## V3Fe4 (I4/mmm), +2% biaxial strain in the (001) plane
DFT-PBEsol results
remark: doubtful
theoretical band gap: 0.00 eV

## Mo2VTi2 (#166), at 6 GPa
HSE12s results
theoretical band gap: 0.00 eV

## NiPd2CoFe4 (#139), -1.2% biaxial strain in the (001) plane
DFT-PBEsol results
theoretical band gap: 0.00 eV

## GaFeI6 (#8), at 0.5 GPa
HSE06+D3 results
theoretical band gap: 1.98 eV

## MnZn2Al6 (P-62c)
DFT-PBEsol results
theoretical band gap: 0.00 eV

## TiPb2O4 (#139)
DFT-HSE06 results
theoretical band gap: 2.50 eV

## PbCa2O4 (#139)
evGW0@r2SCAN results
theoretical band gap: 2.86 eV
experimental value: PbCa2O4 (Pbam): optical gap = 2.94 eV (from a Tauc plot, at an unstated temperature, by diffuse reflectance, on a powder)

## AgNi4Se8 (#216)
MS0 results
theoretical band gap: 0.00 eV